DFT results

compound; symmetry; case; theory; remark; result; expt.
delafossite PdCrO2; -; -; r²SCAN+DMFT at 600 K, paramagnetic, with an assumed rate for phonons; with mostly assumed scattering; "electrical resistivity at 600 K from dynamical mean-field theory 68 μΩ-cm; DFT+DMFT thermopower S(600 K) 18.1 uV/K"; -
Li4TeO5; P-1; -; r²SCANh; -; formation enthalpy -1.91 eV atom⁻¹; -
Bi2MgTe4; R-3m; -; DFT-r2SCAN; -; bulk modulus B_0 22 GPa; -
Cu2MnTe3; P21/m; -; DFT-r2SCAN; -; "modulus of rigidity (G) 11 GPa; modulus of elasticity 28 GPa"; -
NbSn2; P6222; -; DFT-r2SCAN; -; calculated band gap 0.00 eV; NbSn2 (Fddd): band gap 0 eV (a metal, no gap)
Ca2BiO4(111); Pbam; -; r²SCAN+rVV10; -; E_surf 0.86 J/m2; -
BaGa4O7; C2/c; temperature: 300; DFT-HSE06; -; HSE06 κ_ph(300 K) along the crystallographic c axis from the Peierls–Boltzmann equation 6.65 W/m-K; -
HfMoO4; Cmmm; -; r²SCAN0; the magnetic order is undecided; total magnetic moment per atom 0.33 Bohr magnetons per atom; -
BaPt5Ge2; Immm; -; r²SCAN, with independent particles; -; "k (film, λ = 365 nm) 2.25; film refractive index at 365 nm 2.04"; -
Er3CSe2; Immm; -; DFT-r2SCAN; -; "ρ 9.03 g/cc; formation energy with respect to competing phases 28 meV/atom; DOS at the Fermi level 0.26 per eV per atom"; -
2H-TaS2; P63/mmc; (0001) surface; r²SCAN+rVV10; -; E_surf 0.19 J/m2; -
MnInSiO5; Pnnm; -; r²SCAN+U; -; total magnetic moment per atom 0.00 Bohr magnetons per atom; -
ScHf2Sn; Cmcm; -; DFT-r2SCAN; -; "ρ 9.28 g/cc; formation energy with respect to competing phases -22 meV/atom; cohesive energy 5.46 eV atom⁻¹; DOS at the Fermi level 0.54 per eV per atom"; -
YIr2P; I41/amd; -; DFT-r2SCAN; -; "modulus of rigidity (G) 79 GPa; modulus of elasticity 208 GPa"; -
NiRh2Zn3; P-3m1; -; r²SCAN, harmonic; -; "lowest zone-center optical phonon frequency from r2SCAN (imaginary modes shown as negative) 68 cm-1; highest zone-centre mode frequency from r²SCAN, neglecting LO–TO splitting 250 cm-1; r2SCAN minimum phonon frequency ω_min over cell-doubling modes (< 0 if imaginary) 37 cm-1; largest-magnitude imaginary frequency in the r2SCAN phonon spectrum (shown as negative, 0 if none) 0 cm-1; highest lattice vibrational frequency from the r2SCAN meta-GGA 267 cm-1; mean vibrational frequency from the r²SCAN functional 175 cm-1"; -
Ba2Y2Zn8O13; P1; -; DFT-r2SCAN; -; volume 14.2 Å³ per atom; -